Simulation summary

1. Pb2Hg2ZnS5 (I-4m2), at the lattice parameters of Cd2Hg2ZnS5: hybrid DFT (HSE06) theoretical smallest direct gap 1.663 eV
2. GeC (P-6m2), (0001) in-plane biaxial strain of -1%: CHGNet 0.3.0 (machine-learned potential) volume 12.5 Å³/atom
3. MgRhCuGa (F-43m), at the lattice parameters of MgRhPdGa: DFT (r2SCAN) theoretical band gap 0.00 eV
4. C38-type MnAlGe, uniaxially strained by +2% along [001]: DFT (r2SCAN) lattice constant a 3.841 Å, lattice constant c 6.097 Å, density 5.705 g/cm³, mean distance to the nearest neighbour 2.552 Å, shortest distance from Mn to its first shell of neighbours 2.580 Å, longest distance from Mn to its first shell of neighbours 2.716 Å; vs observed: unstrained MnAlGe (P4/nmm): a = 3.914 Å; unstrained MnAlGe (tetragonal, P4/nmm): density = 5.65 g/cm³